r²SCAN+rVV10 predicts that monoclinic AcSbS<sub>3</sub> in P2<sub>1</sub>/m has an E<sub>form</sub> of -1.46 eV atom⁻¹.
r2SCAN predicts that FePd2 in I4/mmm has a rigidity modulus of 41.6 GPa, a modulus of elasticity of 115 GPa, a Poisson's ratio of 0.39, a ρ of 10.4 g/cc, a bulk modulus of elasticity of 169 GPa and a universal elastic anisotropy index of 5.8.
r2SCAN gives tetragonal Pd<sub>7</sub>SnP<sub>2</sub>Te<sub>2</sub> in I4/mmm a CIE 1976 lightness of 86, an a* coordinate in CIELAB color space of 0.00, a CIELAB b* (+ yellow, − blue) of 4 and a C* (CIELAB color) of 4.
r2SCAN predicts that hexagonal Mn<sub>2</sub>Si in P6<sub>3</sub>/mmc has a mean Bader atomic volume of manganese of 11.3 Å^3 and a mean Bader atomic volume of silicon of 15.2 Å^3.
r²SCAN+rVV10 predicts that monoclinic Cd<sub>4</sub>GeSe<sub>6</sub> in Cc has a mean Bader atomic volume of cadmium of 20.8 Å^3, a mean Bader atomic volume of germanium of 14.5 Å^3 and a mean Bader atomic volume of selenium of 32.1 Å^3.
r2SCAN gives orthorhombic Ti<sub>5</sub>Rh<sub>2</sub>In<sub>4</sub> in Pbam a reflectance (λ = 450 nm) of 50 %, a reflectance (λ = 550 nm) of 53 %, a reflectance (λ = 633 nm) of 55 % and a reflectance (λ = 650 nm) of 55 %.
r2SCAN gives Ti7In5 in C2/m a n(Ti 3d) per atom summed over filled states of 2.9, an occupied Ti 3d band centre relative to E<sub>F</sub> of -1.18 eV, a n(In 5s) per atom summed over filled states of 1.1, an occupied In 5s band centre relative to E<sub>F</sub> of -6.03 eV, a n(In 5p) per atom summed over filled states of 2.4 and an occupied In 5p band centre relative to E<sub>F</sub> of -2.92 eV.
r2SCAN gives FePdPt in C2/c a plasma frequency of 5.01 eV, a Fermi velocity v<sub>F</sub> (rms) of 5.15 ×10⁵ m/s, a bulk resistivity × electron mean free path of 12.3 ×10⁻¹⁶ Ω m², a minimum unscreened plasma frequency of 4.75 eV, a maximum Drude plasma frequency of 5.16 eV and an electrical resistivity times electron mean free path (ρ·λ) for transport along the best axis of 11.0 ×10⁻¹⁶ Ω m².
HSE06 predicts that monoclinic Gd<sub>5</sub>O<sub>4</sub>(SeO<sub>3</sub>)<sub>2</sub>Cl<sub>3</sub> in C2/m has a theoretical bandgap energy of 5.35 eV.
r2SCAN predicts that orthorhombic perovskite NdGaO<sub>3</sub> has a mean atomic volume of 11.6 A^3/atom. Experiment gives it a volume of 11.44 Å³/atom (diffraction).
r2SCAN predicts that monoclinic VMoNi<sub>4</sub> in C2/m has an EFG V<sub>zz</sub> (V) of 0.54 ×10²¹ V/m², an electric field gradient asymmetry η at the vanadium nucleus of 0.20, a V quadrupolar coupling magnitude of 0.683 MHz, a max. NQR freq. (V) of 0.146 MHz, an EFG V<sub>zz</sub> (Mo) of 4.86 ×10²¹ V/m² and an electric field gradient asymmetry η at the molybdenum nucleus of 0.79.
r2SCAN gives monoclinic Rb<sub>2</sub>ZrSi<sub>2</sub>O<sub>7</sub> in P2<sub>1</sub>/m a mean atomic volume of 14.7 A^3/atom.
r²SCAN+U predicts that trigonal AcFeTeO<sub>6</sub> in P-31c has a ΔE to next VB (same spin) of 0.00 eV.
r2SCAN predicts that tetragonal HgAu<sub>2</sub>F<sub>8</sub> in P4/mcc has a rigidity modulus of 16.1 GPa, a modulus of elasticity of 39.6 GPa, a Poisson's ratio of 0.23, a ρ of 7.08 g/cc, a bulk modulus of elasticity of 22.6 GPa and a universal elastic anisotropy index of 0.34.
r2SCAN predicts that TaNb2Rh3 in P4/mmm has a shortest Ta–Rh bond length of 2.76 Å and a shortest Nb–Rh bond length of 2.78 Å.
r2SCAN gives orthorhombic CaBi<sub>2</sub>TeO<sub>8</sub> in Cmmm a K<sub>0</sub> of 135 GPa.